Bi2SbScTe6, Cd on the Bi site (site 2 of 2) in a sheet, 1 of 4 replaced by PBEsol => lattice constant a 4.114 Å, lattice constant b 7.429 Å, height between the outermost atoms 7.483 Å, mean distance from the doped site to its 6 nearest neighbours 3.066 Å, change in area per atom -2.854 %
rhombohedral AlGaO3 in R32, no. 155, Si on the Al site, 1 of 8 replaced by PBE => lattice constant a 4.968 Å, lattice constant c 13.37 Å, mean distance from the doped site to its 6 nearest neighbours 1.849 Å, change in volume per atom 1.147 %
Cu2Ni, film, in (010) orientation,, ca. 11 Å thick by PBEsol => density of states within about 0.2 eV of the Fermi level 0.782 states/eV per atom
tetragonal Ca4OP2 in I4/mmm, no. 139, (100) face, 4.5 Å thick layer by PBE+D4 (remark: doubtful: it includes the strain energy of another functional's geometry) => surface energy 0.75 J/m2
wurtzite GaAs in P63mc, Fe substituting for Ga, 1 in 18 by HSE06 (remark: doubtful: the step to a band edge, which was taken from another method's bands, may not hold here) => calculated widest gap near the Fermi level 0.435 eV, calculated gap between filled and empty levels 0.435 eV; vs experimental value: GaAs (phase not stated): band gap = 1.42 eV (approximate, undoped)
trigonal PdSeTe in P3m1, no. 156, (11-20) face, 9.8 Å thick layer by BLYP => density of states within about 0.2 eV of the Fermi level 0.285 states/eV per atom
GaAl4As5 in R3m by PBEsol => lattice constant a 4.021 Å, lattice constant c 49.23 Å
yuanjiangite (AuSn) by PBEsol => lattice constant a 4.326 Å, lattice constant c 5.573 Å, density 11.61 g/cm³, mean distance to the nearest neighbour 2.823 Å, shortest distance between two atoms 2.787 Å; vs experimental value: a = 4.322, c = 5.523 Å (hP4), density = 11.74 g/cm³ (δ, NiAs type)
Ga2AlAs3 in Cm, neutral As-on-Ga antisite, 30-atom cell by HSE06 (remark: doubtful) => calculated widest gap near the Fermi level 0.990 eV
trigonal AlGaP2 in P3m1, no. 156, (11-20) face, 11.5 Å thick layer by PBEsol => mean distance to the nearest neighbour 2.332 Å, distance between the film's outermost nuclei 10.01 Å, shortest distance between two atoms 2.292 Å
monoclinic Ge5Si3Sn2 in Cm, no. 8, neutral Sn monovacancy, pure-element reservoirs, 30-atom supercell by PBEsol (remark: doubtful) => defect formation energy 2.24 eV
monoclinic AlAs6Ga4In in Cm, no. 8 by PBEsol => lattice constant a 7.019 Å, lattice constant b 12.16 Å, lattice constant c 7.019 Å
cubic I4Li3Na in Pm-3m, no. 221 by r2SCAN => density 3.950 g/cm³, mean distance to the nearest neighbour 3.072 Å, lattice constant a 6.143 Å, mean distance from Na to its 6 nearest neighbours 3.072 Å, mean distance from Li to its 6 nearest neighbours 3.072 Å
LiNbO3-type LiO3Ta, (11-20) face, 7.7 Å thick layer by PBE => electron affinity 3.95 eV
AgGeTi, film, in (10-10) orientation,, around 12 Å in thickness, indices relative to the ordered structure's axes, outermost Ag exchanged for Tl by PBE => net moment 0.02 μB/atom
monoclinic C3TaTiW in Pm, no. 6, neutral Ta monovacancy (site 1 of 2), pure-element reservoirs, 24-atom supercell by PBEsol (remark: doubtful: it includes the strain energy of another functional's geometry) => defect formation energy 5.08 eV
rhombohedral FePt in R-3m, no. 166 by PBE => volume 14.1 Å³/atom; vs experimental value: FePt (P4/mmm): volume = 13.70 Å³/atom (diffraction)
Mn2V2O7 in C2/m by r2SCAN => volume 12.4 Å³/atom; vs experimental value: volume = 12.85 Å³/atom (diffraction)
monoclinic C2GeSi3 in Cc, no. 9, (010) face, 15.2 Å thick layer by PBEsol => calculated band gap 0.00 eV
FeTi2S2Se2 in C2/m by MACE-MPA-0 (machine-learned potential) => lowest optical phonon at the zone centre (negative if imaginary) 106.6 cm⁻¹
Mg5CdPb6O12 in I4mm by rVV10 => hole mass (harmonic mean over directions) 1.232 m_e
HgBa2CuO4 in P4/mmm by PBEsol => volume 18.0 Å³/atom
beta-Sn3N4 in P63/m, neutral Cu interstitial, 28-atom cell, N-rich by PBE+D3 (remark: doubtful: it includes the strain energy of another functional's geometry) => defect formation energy 1.02 eV
BiBr3 in C2/m, sheet, 1 layer by PET-OMAD-S (machine-learned potential) (remark: doubtful: it includes the strain energy of another functional's geometry) => energy of formation -0.87 eV/atom